First-principles data

| Formula | Space group | Case | Functional | Result | measured |
|---|---|---|---|---|---|
| D022-Ga₃Ti | - | - | GGA-PBEsol | DOS within ~0.2 eV of E_F 0.373 states/eV per atom; mean carrier speed at the Fermi energy 5.406 10⁵ m/s | - |
| HgCsSb | P6₃/mmc, No. 194 | Te replacing Sb, 1 in 8 | PBE0 | largest local magnetic moment (spin contribution) 0.196 Bohr magnetons | - |
| H₂NiO₂ | P3̄m1, No. 164 | neutral vacant H site, 45-atom cell | HSE | computed widest DOS gap near the Fermi level E_F 4.090 eV; computed highest occupied to lowest unoccupied eigenvalue gap 0.000 eV; net spin magnetisation per cell 17 Bohr magnetons; largest local magnetic moment (spin contribution) 1.732 Bohr magnetons | undoped H2NiO2 (P-3m1): band gap = 3.5 eV (powder, UV-Vis diffuse reflectance edge) |
| NbTaN₂ | P6̄m2, No. 187 | (112̄0) surface, 5.9 Å film | GGA-PBEsol | average nearest-neighbour interatomic distance 2.060 Å; extent of the slab's atomic coordinates along the surface normal 4.361 Å; shortest interatomic distance 1.995 Å | - |